| Compound | Symmetry | Functional | Formation energy from the elements [eV atom⁻¹] | experiment |
|---|---|---|---|---|
| BH3Se | #26 | r2SCAN+rVV10 | -0.10 | - |
| PdAsSe | Pca21 | r2SCAN | -0.38 | - |
| Na4CoPd3O8 | C2/m | r2SCAN+U | -1.18 | - |
| KY2AuTe4 | #63 | r2SCAN+rVV10 | -1.33 | - |
| Sr2Ag3Ga5 | Ibam | r2SCAN | -0.37 | - |
| RbTlPSe4 | #11 | r2SCAN+rVV10 | -0.50 | - |
| LiPaTiSe4 | Imma | r2SCAN+rVV10 | -1.47 | - |
| Sr2Pt4AuSi3 | #115 | r2SCAN | -0.85 | - |
| LaZn13 | #226 | r2SCAN | -0.25 | formation enthalpy -277 kJ/mol (give or take 0.023, at 298 K, by solution calorimetry in tin) |
| C9H13N5O3 | #2 | r2SCAN+rVV10 | -0.34 | - |
| GeIrS | P21/c | r2SCAN | -0.55 | - |
| La4CuIn | #15 | r2SCAN | -0.24 | - |
| La3NiSi2 | #62 | r2SCAN | -0.70 | - |
| Ti8WGa2 | C2/m | r2SCAN | -0.21 | - |
| EuB12H12 | #159 | r2SCAN | -0.38 | - |
| Sc6BiP2Se3 | C2/m | r2SCAN | -1.64 | - |